First-principles data

SrPbO2 (P4/mmm) / MACE-MPA-0 (machine-learned potential) / arithmetic mean of the Voigt and Reuss shear moduli 40.13 GPa / aggregate Young's modulus Y (VRH) 104.0 GPa / C11 137.9 GPa / C12 55.37 GPa / C13 53.65 GPa / C33 162.1 GPa
InBP2 (R3m) / PET-OMat-S (machine-learned potential) / arithmetic mean of the Voigt and Reuss shear moduli 44.82 GPa / aggregate Young's modulus Y (VRH) 113.4 GPa / C11 116.6 GPa / C12 36.95 GPa / C13 61.30 GPa / C33 218.8 GPa
Cd3Zn3S5Se (P3m1) / MACE-MPA-0 (machine-learned potential) / arithmetic mean of the Voigt and Reuss shear moduli 19.81 GPa / aggregate Young's modulus Y (VRH) 53.09 GPa / C11 87.26 GPa / C12 38.94 GPa / C13 35.44 GPa / C33 105.6 GPa
Zn5S4Se (R3m) / Stillinger-Weber (force field) / arithmetic mean of the Voigt and Reuss shear moduli 27.11 GPa / aggregate Young's modulus Y (VRH) 73.33 GPa / C11 117.8 GPa / C12 63.86 GPa / C13 63.38 GPa / C33 130.0 GPa
Hf2NbC2N (I4mm) / PET-MAD-S 1.6 (machine-learned potential) / arithmetic mean of the Voigt and Reuss shear moduli 164.3 GPa / aggregate Young's modulus Y (VRH) 400.5 GPa / C11 472.4 GPa / C12 187.6 GPa / C13 77.16 GPa / C33 509.8 GPa
SrMg2Sb2 (P-3m1) / PET-MAD-S 1.6 (machine-learned potential) / arithmetic mean of the Voigt and Reuss shear moduli 26.33 GPa / aggregate Young's modulus Y (VRH) 64.08 GPa / C11 74.33 GPa / C12 22.66 GPa / C13 19.99 GPa / C33 66.32 GPa
Pb7S4Se3 (R3m) / PET-OMat-S (machine-learned potential) / arithmetic mean of the Voigt and Reuss shear moduli 24.71 GPa / aggregate Young's modulus Y (VRH) 63.23 GPa / total energy with respect to the R-3m configuration with 29% unlike-atom pairs -0.024 meV per atom
ScIn2GaO6 (R3) / LDA / arithmetic mean of the Voigt and Reuss shear moduli 74.04 GPa / aggregate Young's modulus Y (VRH) 197.2 GPa / C11 327.1 GPa / C12 175.8 GPa / C13 131.2 GPa
α-Ti (P63/mmc) / PET-OMAD-S (machine-learned potential) / arithmetic mean of the Voigt and Reuss shear moduli 47.73 GPa / aggregate Young's modulus Y (VRH) 124.9 GPa / C11 174.6 GPa / C12 79.09 GPa / C13 68.97 GPa / C33 195.8 GPa [lab value: shear modulus = 43.8 GPa (293 K), Young's modulus = 116 GPa (α, hcp, annealed), C11 = 162.4 GPa (single crystal, 300 K), C12 = 92 GPa (hcp), C13 = 69 GPa (hcp alpha, single crystal, ultrasonic), C33 = 180.7 GPa (single crystal)]
SrPbO3 (Pm-3m), on the lattice of SrTiO3 / PBE / arithmetic mean of the Voigt and Reuss shear moduli 101.7 GPa / aggregate Young's modulus Y (VRH) 276.2 GPa / C11 600.9 GPa / C12 187.5 GPa / C44 60.48 GPa / ν (Hill average) 0.358
Mo3Ni (Pm-3m) / PET-OMat-S (machine-learned potential) / arithmetic mean of the Voigt and Reuss shear moduli 46.27 GPa / aggregate Young's modulus Y (VRH) 129.7 GPa / C11 228.4 GPa / C12 214.0 GPa / C44 122.0 GPa / ν (Hill average) 0.401
Cd3SSe2 (I-4m2) / r2SCAN / arithmetic mean of the Voigt and Reuss shear moduli 15.73 GPa / aggregate Young's modulus Y (VRH) 43.06 GPa / C11 81.54 GPa / C12 34.26 GPa / C13 48.93 GPa
SnSi2 (I-4m2) / PBE / arithmetic mean of the Voigt and Reuss shear moduli 43.72 GPa / aggregate Young's modulus Y (VRH) 106.8 GPa / C11 128.4 GPa / C12 21.22 GPa / C13 41.85 GPa
InC (Fm-3m) / PET-OMAD-S (machine-learned potential) / arithmetic mean of the Voigt and Reuss shear moduli 81.95 GPa / aggregate Young's modulus Y (VRH) 208.5 GPa / C11 259.2 GPa / C12 99.40 GPa / C44 83.36 GPa / ν (Hill average) 0.272
Al2PAs (R3m) / PBE / arithmetic mean of the Voigt and Reuss shear moduli 43.11 GPa / aggregate Young's modulus Y (VRH) 108.5 GPa / C11 140.0 GPa / C12 46.20 GPa / C13 37.54 GPa
Y2AuO4 (I4/mmm) / SevenNet-l3i5 (machine-learned potential) / arithmetic mean of the Voigt and Reuss shear moduli 34.84 GPa / aggregate Young's modulus Y (VRH) 96.35 GPa / C11 330.1 GPa / C12 159.3 GPa / C13 43.44 GPa / C33 181.5 GPa
CoNi3SiGe3 (Pm) / MACE-MPA-0 (machine-learned potential) / arithmetic mean of the Voigt and Reuss shear moduli 65.68 GPa / aggregate Young's modulus Y (VRH) 171.5 GPa
Cu8Sb3As (P4mm) / SevenNet-l3i5 (machine-learned potential) / arithmetic mean of the Voigt and Reuss shear moduli 16.41 GPa / aggregate Young's modulus Y (VRH) 46.38 GPa / C11 119.6 GPa / C12 72.84 GPa / C13 79.53 GPa / C33 103.8 GPa
BaCd3Te4 (Pm-3m) / MACE-MPA-0 (machine-learned potential) / arithmetic mean of the Voigt and Reuss shear moduli 15.39 GPa / aggregate Young's modulus Y (VRH) 40.26 GPa / C11 69.23 GPa / C12 17.77 GPa / C44 10.77 GPa
Ti4Mo2AlSn (R-3m) / SevenNet-l3i5 (machine-learned potential) / arithmetic mean of the Voigt and Reuss shear moduli 22.84 GPa / aggregate Young's modulus Y (VRH) 65.15 GPa / C11 178.9 GPa / C12 125.6 GPa / C13 125.8 GPa / C33 221.4 GPa
B1 silver monobromide, initial structure: rock salt / r2SCAN+D3(BJ)+SOC / arithmetic mean of the Voigt and Reuss shear moduli 10.69 GPa / aggregate Young's modulus Y (VRH) 29.90 GPa / C11 75.04 GPa / C12 36.16 GPa / C44 7.00 GPa / ν (Hill average) 0.399 [lab value: shear modulus = 8.8 GPa, Young's modulus = 24.7 GPa, C11 = 56.3 GPa (rock-salt, single crystal, 300 K), C12 = 33 GPa (single crystal, 293 K, ultrasonic), C44 = 7.2 GPa (single crystal, 293 K, ultrasonic), Poisson's ratio = 0.399]
Pt3NiSi4 (Pm) / PET-OMat-S (machine-learned potential) / arithmetic mean of the Voigt and Reuss shear moduli 64.34 GPa / aggregate Young's modulus Y (VRH) 171.4 GPa
TaRuO4 (Cmmm) / PET-OMat-S (machine-learned potential) / arithmetic mean of the Voigt and Reuss shear moduli 74.18 GPa / aggregate Young's modulus Y (VRH) 199.5 GPa / ν (Hill average) 0.345 / polycrystalline longitudinal sound velocity 6.136 km s⁻¹ / polycrystalline shear wave velocity 2.985 km s⁻¹ / θ_D from elastic constants 442.3 K
elemental antimony (P6/mmm) / PET-OMAD-S (machine-learned potential) / arithmetic mean of the Voigt and Reuss shear moduli 14.62 GPa / aggregate Young's modulus Y (VRH) 40.79 GPa / C11 96.49 GPa / C12 76.76 GPa / C13 23.45 GPa / C33 142.3 GPa [lab value: Sb (R-3m): Young's modulus = 78 GPa (293 K); Sb (trigonal, R-3m): shear modulus = 20 GPa]
ScGa2AlO6 (R3) / MACE-MPA-0 (machine-learned potential) / arithmetic mean of the Voigt and Reuss shear moduli 84.66 GPa / aggregate Young's modulus Y (VRH) 220.3 GPa / C11 347.3 GPa / C12 159.6 GPa / C13 103.6 GPa / C33 266.4 GPa
zinc-blende CdS (F-43m) / PBE / arithmetic mean of the Voigt and Reuss shear moduli 17.35 GPa / aggregate Young's modulus Y (VRH) 46.99 GPa / C11 66.84 GPa / C12 47.38 GPa / C44 25.54 GPa [lab value: CdS (P63mc): shear modulus = 15 GPa; CdS (hexagonal, P63mc): Young's modulus = 42 GPa (293 K, polycrystal average from single-crystal data)]
CoCu2Al2 (Imm2) / MACE-MPA-0 (machine-learned potential) / arithmetic mean of the Voigt and Reuss shear moduli 44.46 GPa / aggregate Young's modulus Y (VRH) 119.0 GPa
In2SbAlAs4 (P3m1) / PET-OMat-S (machine-learned potential) / arithmetic mean of the Voigt and Reuss shear moduli 11.15 GPa / aggregate Young's modulus Y (VRH) 30.88 GPa / C11 65.54 GPa / C12 56.01 GPa / C13 26.37 GPa / C33 60.11 GPa
InTe (P-6m2) / PET-MAD-S 1.6+D3(BJ) (machine-learned potential) / arithmetic mean of the Voigt and Reuss shear moduli 14.11 GPa / aggregate Young's modulus Y (VRH) 35.75 GPa / C11 56.12 GPa / C12 19.23 GPa / C13 11.83 GPa / C33 38.22 GPa
Ba2F3Cl (R3m) / PBEsol / arithmetic mean of the Voigt and Reuss shear moduli 13.60 GPa / aggregate Young's modulus Y (VRH) 36.38 GPa / C11 69.12 GPa / C12 29.49 GPa / C13 22.19 GPa
Cd2ZnSe3 (P3m1) / r2SCAN / arithmetic mean of the Voigt and Reuss shear moduli 18.29 GPa / aggregate Young's modulus Y (VRH) 49.37 GPa / C11 81.70 GPa / C12 40.45 GPa / C13 38.16 GPa
Al5P2As3 (Imm2) / GFN1-xTB (tight binding) / arithmetic mean of the Voigt and Reuss shear moduli 32.24 GPa / aggregate Young's modulus Y (VRH) 83.56 GPa / ν (Hill average) 0.296 / theoretical Vickers hardness (H_v, empirical model) 4.869 GPa / polycrystalline longitudinal sound velocity 5.844 km s⁻¹ / polycrystalline shear wave velocity 3.147 km s⁻¹